First-principles data

crystal; space group; case; theory; result; experiment
GaAlO₃(10-11) slab; R-3, rhombohedral; 16.3-Å-thick slab; PBE; electron affinity 4.5 eV; -
Mg₄CoO₅; R-3m, rhombohedral; -; LDA; "density of states within about 0.4 eV of the Fermi level 0.233 states/eV per atom; spin polarisation near the Fermi level -99.65 %; largest spin moment on one atom 2.495 μB"; -
ordered Sc₀.₂₅Al₀.₇₅N; Pm, monoclinic; Si incorporated on the N sublattice (SiN) (site 2 of 4), dopant: Si, 6.25%; HSE06; "calculated widest gap near the Fermi level 1.701 eV; calculated gap between filled and empty levels 1.072 eV; net spin moment of the cell 1 μB; largest spin moment on one atom 0.217 μB"; -
ZrTiGe2Si2; C2; (100) surface, 8.7 Å film; r2SCAN; density of states within about 0.2 eV of the Fermi level 0.443 states/eV per atom; -
Ag₃Br₂I; I4/mmm, tetragonal; -; PBE+D3; hole mass (harmonic mean over directions) 0.390 m_e; -
MnP-type platinum monogermanide; -; -; PBE; "lattice constant a 5.829 Å; lattice constant b 3.746 Å; lattice constant c 6.169 Å; density 13.20 g/cm³; mean distance to the nearest neighbour 2.511 Å; shortest distance between two atoms 2.511 Å"; a = 5.75, b = 3.72, c = 6.11 Å (powder, X-ray diffraction, on the paper's own axes)
ordered NiGe₀.₅Si₀.₅(010) slab; Pmc2₁, orthorhombic; 5.7-Å-thick slab; PBE; surface energy 1.9 J/m2; -
alpha-CsCl; Pm-3m; (110) surface, 11.5 Å film; PBE+D3(BJ); ionization energy 5.4 eV; CsCl (Pm-3m): ionisation energy = 7.71 eV (photoelectric threshold)